When unstrained AlN (P63mc) is measured, the volume is 10.43 Å³/atom (diffraction). Within r²SCAN, cubic AlN (space group F4̄3m) (biaxially strained by -1.6% in the (001) plane) is found to have a mean atomic volume of 10.3 Å³/atom.
tetragonal HfTaC₂ (space group P4/mmm) was studied in AM05, where its mean atomic volume equals 11.5 Å³/atom.
Li2HfWO6 (space group R3) was studied in vdW-DF-cx, where its mean atomic volume equals 10.8 Å³/atom.
trigonal AuScSe₂ (space group P3m1) was studied in PBEsol, where its mean atomic volume equals 24.6 Å³/atom.
Within rev-vdW-DF2, RuBi2 (space group Pnnm) is found to have a mean atomic volume of 25.2 Å³/atom.
rhombohedral Hg₅S₃SeTe (space group R3m) (biaxially strained by -3% in the (0001) plane) was studied in PBEsol, where its mean atomic volume equals 27.0 Å³/atom.
Within r2SCAN+rVV10, cubic LuB₆ (space group Pm3̄m) is found to have a mean atomic volume of 9.6 Å³/atom.
orthorhombic LiMgN (space group Pnma) (biaxially strained by -4.5% in the (100) plane) was studied in PET-MAD-S 1.6 (machine-learned potential), where its mean atomic volume equals 9.6 Å³/atom.
Within r²SCAN, hexagonal TaNbCo₆ (space group P6̄m2) (uniaxial strain ∥ [0001]: +2.4%) is found to have a mean atomic volume of 11.9 Å³/atom.
trigonal Ge₂SbAlTe₅ (space group P3m1) was studied in LDA, where its mean atomic volume equals 26.8 Å³/atom.
Within PBE+U, trigonal NaLi₂Mn₆O₁₂ (space group P3̄) is found to have a mean atomic volume of 10.1 Å³/atom.
In experiments on ZnS (P63mc), the volume is 19.78 Å³/atom (16-layer polytype, diffraction). hexagonal ZnS (space group P6₃mc) was studied in PET-OMat-S (machine-learned potential), where its mean atomic volume equals 20.2 Å³/atom.
tetragonal InBSb₂ (space group P4̄m2) was studied in LDA, where its mean atomic volume equals 24.5 Å³/atom.
trigonal SnC₂Si₉ (space group P3) was studied in GFN1-xTB (tight binding), where its mean atomic volume equals 18.2 Å³/atom.
Within r2SCAN+rVV10, InGaSb2 (space group P3m1) (-3% biaxial strain in the (0001) plane) is found to have a mean atomic volume of 30.2 Å³/atom.
Within PBE, tetragonal LiAu₂Sb₂ (space group I4/mmm) (at a pressure of 1.5 GPa) is found to have a mean atomic volume of 24.8 Å³/atom.
trigonal Cu₂CoAl (space group P3̄m1) was studied in r²SCAN, where its mean atomic volume equals 12.2 Å³/atom.
Within r²SCAN, orthorhombic Ti₃CoPd₂Ge₃ (space group Amm2) (uniaxial strain ∥ [001]: +1%) is found to have a mean atomic volume of 14.9 Å³/atom.
In the lab, MgS (Fm-3m) shows a volume of 17.61 Å³/atom (diffraction). Within r²SCAN, hexagonal MgS (space group P6₃mc) is found to have a mean atomic volume of 22.6 Å³/atom.
Experiment gives unstrained CsGa7 (R-3m) a volume of 22.97 Å³/atom (diffraction). Within PET-OMAD-S (machine-learned potential), rhombohedral CsGa₇ (space group R3̄m) (uniaxial strain ∥ [11̄00]: -4.5%) is found to have a mean atomic volume of 22.0 Å³/atom.
Experimentally, HgS (F-43m) at ambient pressure has a volume of 25.05 Å³/atom (diffraction). hexagonal HgS (space group P6₃mc) (at a pressure of 12 GPa) was studied in RPBE, where its mean atomic volume equals 23.6 Å³/atom.
Within PBE, HfTiO4 (space group I-4m2) (-0.75% biaxial strain in the (001) plane) is found to have a mean atomic volume of 12.9 Å³/atom.
In the lab, unstrained LaNi3 (R-3m) shows a volume of 15.56 Å³/atom (diffraction). Within PBEsol, LaNi3 (space group R-3m) (+1% biaxial strain in the (0001) plane) is found to have a mean atomic volume of 14.8 Å³/atom.
cubic Ba₂TiSnO₆ (space group Fm3̄m) (at a pressure of 8 GPa) was studied in PBE, where its mean atomic volume equals 13.2 Å³/atom.